With MACE-MPA-0 (machine-learned potential), we obtain for AsNbO4 [Pna21] (+1.6% uniaxial strain along [001]) an E_strain of 1.379 meV/atom and a uniaxial stress (+ tensile, − compressive) of 1.890 GPa.
Calculations on Cu2SnWO6 [R-3] with r²SCAN yield a V/N of 11.0 Å³ per atom.
Calculations on F4MgSn [Pmn21, #31] with rev-vdW-DF2 yield an E_form of -2.89 eV per atom.
With r²SCAN, we obtain for AgBiI4 [Imma, #74] ([100], [001] shear strain component = +4.5%) (remark: doubtful) a hole eff. mass (directional harmonic avg.) of 1.209 m₀.
With HSE06@PBE, we obtain for BrClInTl [P4mm, #99] a calculated bandgap of 1.83 eV.
With PBE, we obtain for MgO8Zn7 [R3m, #160] a lattice constant a of 3.270 Å, a c-axis length of 63.97 Å, a volumetric mass density of 5.128 g/cm3 and a mean distance to the closest neighbouring atom of 2.000 Å.
Calculations on CaMnSn [P4/nmm] with LDA (remark: not the ground state) yield a V/N of 23.1 Å³ per atom. Experimentally, CaMnSn (P4/nmm) has a volume of 25.16 Å³/atom (diffraction).
With r²SCAN, we obtain for MgCd2Zn3O6 [Cm] (+3.6% biaxial strain in the (100) plane, other dimensions held) (remark: doubtful: two programs disagree under PBEsol) an E_strain of 26.97 meV/atom.
Calculations on HfPtS4 [P2/m, #10] ((100) plane strained biaxially by +1%) with optB86b-vdW yield an E_strain of 1.706 meV/atom and an avg. in-plane stress (+ = tension) of 1.417 GPa.
Calculations on CaIrO3-type Ga2O3 [Cmcm, #63] with HSE06@PBE yield a calculated bandgap of 3.04 eV. As measured, Ga2O3 (C2/m) has a band gap of 4.9 eV (direct).
With PBE, we obtain for Ba2TiSnO6 [Pmm2] (+0.5% uniaxial strain along [001]) a longest O bond length in the first coordination shell of 2.107 Å and a mean transverse strain ε_trans of -0.110 %.
With PBE, we obtain for CrLaO2S [P4/mmm, #123] (fixed LaTiO2S cell) a density of states within about 0.2 eV of the Fermi energy of 0.467 states/eV per atom and a DOS spin polarization near E_F of 90.48 %.